Simulation summary

compound & symmetry & case & functional & remark & result & experiment \\
\hline
SrBi2O6 & #162 & +3% biaxial strain in the (10-10) plane & r²SCAN+SOC & - & theoretical smallest direct gap 1.944 eV & - \\
MgP4O8 & #2 & - & HSE06 & - & theoretical smallest direct gap 1.986 eV & - \\
HfZr3F8 & #160 & - & DD-PBE0 & - & theoretical smallest direct gap 2.647 eV & - \\
CaS2O6 & R3 & - & SCAN+rVV10 & - & theoretical smallest direct gap 6.429 eV & - \\
InGa5P4As2 & #156 & - & MS0 & - & theoretical smallest direct gap 0.757 eV & - \\
InAl5As6 & #146 & - & HSE06 & - & theoretical smallest direct gap 2.302 eV & - \\
K3NaMoWO8 & #156 & +1% uniaxial strain along [11-20], other dimensions held & SCAN0 & doubtful: the cells may differ in a second way, such as a distortion that only some of them made, so their differences needn't come from the stated change & theoretical smallest direct gap 7.400 eV & - \\
AgZnAsO4 & #82 & - & HSE06 & - & theoretical smallest direct gap 3.408 eV & - \\
CdPbGeO4 & #26 & +0.8% biaxial strain in the (100) plane & HSEsol+SOC & doubtful & theoretical smallest direct gap 0.385 eV & - \\
Li4AgAu3Te4 & #12 & - & HSE06 & - & theoretical smallest direct gap 2.417 eV & - \\
K2InH5 & #123 & - & HSE06 & - & theoretical smallest direct gap 2.467 eV; hole mass (harmonic mean over directions) 0.733 m_e & - \\
MgZnO2 & #160 & - & M06-HF & - & theoretical smallest direct gap 10.97 eV & MgZnO2 (alloy, P63mc): band gap = 4.5 eV (film) \\
Cd4SnSe2Te3 & #160 & on the lattice of Pb4SnSe2Te3 & HSE06 & - & theoretical smallest direct gap 0.578 eV & - \\
SrCdS2O8 & R-3 & - & PBEsol+D3(BJ) & - & theoretical smallest direct gap 4.801 eV & - \\
BaSrSi & #216 & - & HSE12 & - & theoretical smallest direct gap 0.741 eV & - \\
CsCuC2 & #131 & +0.75% uniaxial strain along [110] & HSE06 & - & theoretical smallest direct gap 2.857 eV & - \\
chalcopyrite ZnSiAs2 & #122 & - & DD-RSH-CAM & - & theoretical smallest direct gap 1.726 eV & smallest direct gap = 2.12 eV (300 K, reflectance spectra) \\
2H-MoTe2 & P63/mmc & +1% uniaxial strain along [11-20] & HSE06 & - & theoretical smallest direct gap 1.378 eV & unstrained MoTe2 (P63/mmc): smallest direct gap = 1.03 eV (room-temperature photoluminescence) \\
AlSc3GaN5 & #160 & - & HSE06 & - & theoretical smallest direct gap 2.352 eV & - \\
MgAl2Se4 & #82 & - & DD-r²SCANH & - & theoretical smallest direct gap 4.478 eV & - \\
KTaO3 & Cmmm & - & HSE06 & - & theoretical smallest direct gap 4.290 eV & KTaO3 (Pm-3m): smallest direct gap = 4.35 eV (single crystal, spectroscopic ellipsometry) \\
Cd5SSe3Te & #160 & at 4 GPa & HSE06 & - & theoretical smallest direct gap 0.925 eV & - \\
Sr2MgSb2 & #36 & -2.4% uniaxial strain along [001] & DD-r²SCANH & - & theoretical smallest direct gap 1.845 eV & - \\
Rb2TeO2F4 & #87 & -2.4% uniaxial strain along [001], other dimensions held & HSE06 & - & theoretical smallest direct gap 5.330 eV & - \\
GeSn3Te3Se & #38 & - & HISS & - & theoretical smallest direct gap 0.356 eV & - \\
beta-TaNO & #14 & - & B3PW91 & - & theoretical smallest direct gap 3.674 eV & smallest direct gap = 2.67 eV (powder, optical) \\
NaIn2GaI4 & #10 & +0.75% uniaxial strain along [001] & HSE06 & - & theoretical smallest direct gap 1.920 eV & - \\
Cd3In2GaP3Se3 & Cm & +1.6% biaxial strain in the (010) plane, other dimensions held & HSE06 & - & theoretical smallest direct gap 1.202 eV; energy relative to the unstrained cell 5.909 meV/atom; mean in-plane stress, positive in tension 2.189 GPa & - \\
CaO & #194 & - & PBEsol & - & theoretical smallest direct gap 3.103 eV & CaO (Fm-3m): smallest direct gap = 7.08 eV (assigned to Γ though others put the least direct gap at X, at an unstated temperature) \\
BeInAlTeSe3 & #1 & at 6 GPa & PBE0 & - & theoretical smallest direct gap 3.062 eV & - \\
Al4GaNPAs3 & #8 & - & TASK & - & theoretical smallest direct gap 1.413 eV & - \\
wurtzite CdS & - & - & PBEsol+D3 & - & theoretical smallest direct gap 1.357 eV & band gap = 2.4 eV (bulk) \\